Computed values

PBEsol+D3 predicts that trigonal SnCdSeO6 (P312) has a V/N of 12.3 Å^3/atom.

In the lab, PtS (P42/mmc) at ambient pressure shows a volume of 18.36 Å³/atom (diffraction). DFT (LDA) gives cooperite (platinous sulfide) (under 3 GPa pressure) a V/N of 17.5 Å^3/atom.

As measured, AgAlO2 (P63/mmc) has a volume of 11.09 Å³/atom (diffraction). r²SCAN+D3(BJ)-ATM predicts that tetragonal silver aluminium oxide (AgAlO2) (I-42d) has a V/N of 12.5 Å^3/atom.

PET-OMat-S (machine-learned potential) predicts that HgCdTe2 (Pmc21) has a V/N of 36.7 Å^3/atom.

DFT-HSE06 gives rhombohedral ZnCuSr2 (R3m) (under uniaxial strain of +3.6% in the [11-20] direction) a V/N of 34.3 Å^3/atom.

r²SCAN+rVV10 predicts that Ti4MoNi (P4/mmm) has a V/N of 15.2 Å^3/atom.

DFT-r2SCAN gives cubic GaCoRe2 (F-43m) a V/N of 13.7 Å^3/atom.

rev-vdW-DF2 predicts that Al4ZnGa (P4/mmm) has a V/N of 16.4 Å^3/atom.

In the lab, CdK4As2 (R-3m) shows a volume of 38.42 Å³/atom (diffraction). PBEsol+D3 gives rhombohedral CdK4As2 (R-3m) a V/N of 36.2 Å^3/atom.

DFT-PBEsol predicts that monoclinic NiCuO2 (C2/m) (remark: doubtful: it relaxed to a cell whose proportions differ from the given one's by over 8%) has a V/N of 10.1 Å^3/atom.

SevenNet-0 (machine-learned potential) predicts that tetragonal ZnIr2Ge (P4/mmm) has a V/N of 14.6 Å^3/atom.

DFT-HSE06 predicts that tetragonal CdLaMg4 (P4/mmm) has a V/N of 25.0 Å^3/atom.